* TaW4V4 in I4/mmm: DFT-PBEsol enthalpy of formation -0.06 eV per atom
* ScRuZn5 in P4/mmm, under biaxial strain of +1.2% in the (001) plane: hybrid DFT (HSE06) volume per atom 17.2 Å³/atom
* SiF4 in C2/c: vdW-DF-C09 electron effective mass 0.65 m_0
* C8H18N4O6 in P21/c, at p = 0.5 GPa: HSE06+D3(BJ) calculated VBM–CBM gap 5.21 eV
* Mn2CoAl in F-43m: SCAN magnetic moment 2.00 μ_B/atom; vs experiment: saturation moment per atom 0.4825 μB (polycrystal, spontaneous magnetisation from isotherms at 2 K up to 10 T)
* TaV7 in I4/mmm, at 12 GPa: hybrid DFT (HSE06) density of states within about 0.2 eV of the Fermi energy 1.181 states/eV per atom
* TiCu2Ga5 in I4/mmm: PET-OMat-S (machine-learned potential) bulk elastic modulus 94 GPa
* SrCd6ZnAg3 in Amm2, at 2 GPa: DFT-PBEsol volume per atom 20.7 Å³/atom
* Zr2VS4Se2 in P3m1, at p = 4 GPa: HSE06+D3(BJ) magnetic moment 0.11 μ_B/atom
* Hf3CoBi in P21/m: DFT (LDA) density of states within about 0.2 eV of the Fermi energy 0.844 states/eV per atom
* Sc3RhGaAl2SnGe in Ima2: hybrid DFT (HSE06) density of states within about 0.4 eV of the Fermi energy 0.260 states/eV per atom
* LiLa2TaO6 in P21/c, at 12 GPa: vdW-DF-C09 calculated minimum vertical band gap 3.971 eV
* Ti2FePd9 in P4/mmm: PET-OMat-S (machine-learned potential) lowest optical-branch frequency at the BZ center (negative for an imaginary mode) 77.75 cm⁻¹
* Sr5Co2TaO10 in P1: DFT (r2SCAN) maximum local spin moment 2.480 μB
* Zr4MoC4 in I4/m: DFT (r2SCAN) bulk elastic modulus 204 GPa
* Cd4Sn4S2Te5Se in P2/m, on the lattice of Pb4Sn4S2Te5Se: DFT (r2SCAN) mean NN distance 3.077 Å, average distance from the Cd site to its 6 nearest neighbors 3.057 Å
* InAl3STe5 in Cm: DFT (r2SCAN) hole conductivity effective mass (directional harmonic mean) 0.505 m_0
* Ru3NiAl4 in Cmmm, ε_[001] = +1.6%, uniaxial: MACE-MPA-0 (machine-learned potential) volume per atom 13.4 Å³/atom
* NbNi3 in Pmmn, +0.75% shear strain between [010] and [100]: DFT (r2SCAN) mean NN distance 2.503 Å, shortest Ni–neighbor distance in the first coordination shell 2.492 Å, longest center-to-vertex distance in the Ni coordination polyhedron 2.688 Å
* Ti3Co5Al2 in P4/mmm: AM05 (remark: doubtful: it includes the strain energy of another functional's geometry) enthalpy of formation -0.51 eV per atom
* DyIrInGa4 in P4/mmm: SevenNet-l3i5 (machine-learned potential) volume per atom 19.3 Å³/atom
* Mg2Mn2S3Se in Cm: hybrid DFT (HSE06) magnetic moment 0.00 μ_B/atom
* Cd2ZnWO6 in P21/c, sheared by +1.5% between the [001] and [010] axes: hybrid DFT (HSE06) calculated minimum vertical band gap 3.988 eV, ΔE vs. the undeformed cell 0.503 meV per atom, shearing stress 0.920 GPa
* VRe7 in P4/mmm: DFT (r2SCAN) D_calc 19.27 g cm⁻³, mean NN distance 2.646 Å, unit cell dimension a 4.331 Å, cell parameter along the c axis 6.220 Å, average distance from the Re site to its 8 nearest neighbors 2.672 Å